When orthorhombic WSnO₅ in Pmc2₁, No. 26 (+1% uniaxial strain along [001]) is calculated with DFT-PBEsol, the atomic volume is 16.1 Å3/atom.
We ran PET-OMAD-S (machine-learned potential) on tetragonal PbSnNa₂I₆ in P4/m, No. 83 and found that its E_f is -0.87 eV atom⁻¹.
As measured, unstrained SiO2 (C2221) has a volume of 15.08 Å³/atom (diffraction). When orthorhombic tridymite (SiO2) in C2221 (-1% biaxial strain in the (001) plane) is calculated with DFT-PBE, the atomic volume is 15.4 Å3/atom.
When orthorhombic TaTi in Cmmm, No. 65 (-1% biaxial strain in the (010) plane) is calculated with DFT (r2SCAN), the density of states at the Fermi energy is 1.693 states/eV per atom, the average vF is 3.607 10⁵ m/s, the strain energy is 2.116 meV/atom and the average in-plane stress (tensile positive) is -2.008 GPa.
We ran DFT-PBEsol on rhombohedral Zn₃Mg₅O₈ in R3m, No. 160 (-0.75% biaxial strain in the (0001) plane) and found that its lattice parameter a is 2.974 Å, its length of lattice vector c is 58.79 Å, its density is 4.929 g/cm3, its ⟨dNN⟩ is 2.103 Å, its distance from magnesium to the closest atom in its first coordination shell is 2.089 Å and its d_max from Mg to its first coordination shell is 2.106 Å.
We ran rev-vdW-DF2 on tetragonal FeSe (iron(II) selenide) in P4/nmm, No. 129 (remark: doubtful) and found that its density of electronic states g(E) within roughly 0.2 eV on either side of the Fermi level is 0.752 states/eV per atom, its average vF is 2.489 10⁵ m/s and its energy difference ΔE with respect to the P63/mmc phase is -162.3 meV/atom.
Experiment gives SrTiO3 (Pm-3m) a volume of 11.91 Å³/atom (diffraction). When cubic STO in Pm3̄m, No. 221 is calculated with DFT (LDA), the atomic volume is 11.5 Å3/atom.
When monoclinic LaB₃O₆ (lanthanum metaborate) in C2/c, No. 15 is calculated with HSE06@PBE, the theoretical energy gap is 7.98 eV.
We ran DFT-PBE on monoclinic Na₇InO₄ in P2/m, No. 10 and found that its average of the 2 shortest interatomic distances from the Na site is 2.215 Å.
We ran revTPSS on NiAs-type molybdenum mononitride in P6₃/mmc, No. 194 (+4.5% uniaxial strain along [11-20], other dimensions held) and found that its density of electronic states g(E) within roughly 0.2 eV on either side of the Fermi level is 0.491 states/eV per atom and its average vF is 6.606 10⁵ m/s.
We ran DFT-PBEsol on trigonal B₂NAs in P3m1, No. 156 and found that its atomic volume is 9.7 Å3/atom.
We ran DFT-PBEsol on MnFe2Sn in P4/mmm (on the lattice of MnFe2Al) and found that its ⟨dNN⟩ is 2.428 Å and its average of the 8 shortest interatomic distances from the Sn site is 2.432 Å.
In experiments on unstrained Fe3LaB4O12 (R32), the volume is 10.09 Å³/atom (diffraction). We ran DFT-PBEsol on huntite-type Fe₃LaB₄O₁₂ (-0.75% biaxial strain in the (0001) plane) (remark: not the ground state) and found that its atomic volume is 10.2 Å3/atom.
When alpha-LiH₂N (-1.5% biaxial strain in the (110) plane) is calculated with DFT-PBEsol, the total (electronic + ionic) dielectric constant is 6.5.
As measured, CaTiO3 (perovskite, Pnma) has a band gap of 3.49 eV (commercial sample). When tetragonal CaTiO₃ (calcium titanate) in P4mm, No. 99 is calculated with hybrid DFT (HSE06), the theoretical energy gap is 3.87 eV.
When NbSnS2Se2 in P2/m (-0.8% biaxial strain in the (100) plane) is calculated with PBE+D3(BJ), the d_max from Sn to its first coordination shell is 2.733 Å and the out-of-plane strain normal to (100) is 0.616 %.
When Zr3HfO8 in Pmm2 (-1.5% uniaxial strain along [100]) is calculated with DFT-PBEsol, the strain energy is 1.971 meV/atom and the axial stress under uniaxial loading (tensile positive) is -3.683 GPa.
We ran HSE06@PBE on rhombohedral Cs₂FCl in R3̄m, No. 166 and found that its theoretical energy gap is 6.34 eV.
We ran DFT-PBEsol on La4AgAuCu2Se8 in P2 (-1.5% uniaxial strain along [010]) and found that its strain energy is 0.693 meV/atom and its axial stress under uniaxial loading (tensile positive) is -0.617 GPa.
When cubic OsMoTa₂ in Fm3̄m, No. 225 is calculated with DFT-PBE, the atomic volume is 16.4 Å3/atom.
When GeCd2Zn5O8 in P3m1 is calculated with SevenNet-0 (machine-learned potential), the atomic volume is 13.9 Å3/atom.
When orthorhombic CrHgNa₄O₅ in Cmcm, No. 63 is calculated with PBE+U, the lattice parameter a is 9.859 Å, the b-axis lattice constant is 5.788 Å and the length of lattice vector c is 11.02 Å.
We ran SevenNet-l3i5+D3(BJ) (machine-learned potential) on hexagonal MgHgSe₂ in P6₃mc, No. 186 and found that its atomic volume is 27.8 Å3/atom.
We ran DFT-PBE on GaAl2PAs2 in P3m1 (+2.25% biaxial strain in the (0001) plane) and found that its lowest zone-center optical phonon frequency (negative if imaginary) is 68.40 1/cm.